Calculated properties

When AcMg2Pd2 (space group P-3m1) is calculated with r²SCAN, the atomic volume is 24.6 Å³ per atom.
We ran HSE06+D3 on Si3As2I3 (space group P-3) and found that its atomic volume is 31.8 Å³ per atom.
When La2ScMg (space group Fm-3m) is calculated with GGA-PBE, the atomic volume is 30.9 Å³ per atom.
We ran GGA-PBEsol on TlPd2Se3 (space group R-3m) and found that its atomic volume is 23.0 Å³ per atom.
When P-Cu2WS4 is calculated with HSE06+D3, the atomic volume is 20.7 Å³ per atom.
When Ra3Pd8 (space group R3m) is calculated with r²SCAN, the atomic volume is 23.2 Å³ per atom.
We ran r2SCAN+rVV10 on KAlPH (space group P3m1) and found that its atomic volume is 19.9 Å³ per atom.
When Ba2H2Te (space group P-3m1) is calculated with r²SCAN, the atomic volume is 30.5 Å³ per atom.
We ran optB86b-vdW on Sc2CCl2 (space group R-3m) and found that its atomic volume is 17.9 Å³ per atom.
When Cs3Li2Y5O10 (space group R3m) is calculated with r²SCAN, the atomic volume is 16.4 Å³ per atom.
Experimentally, CoNbO4 (C2/m) has a volume of 11.76 Å³/atom (diffraction). When CoNbO4 (space group C2/m) is calculated with r2SCAN+U, the atomic volume is 11.8 Å³ per atom.
When Tb3AlC (space group Pm-3m) is calculated with r²SCAN, the atomic volume is 23.6 Å³ per atom.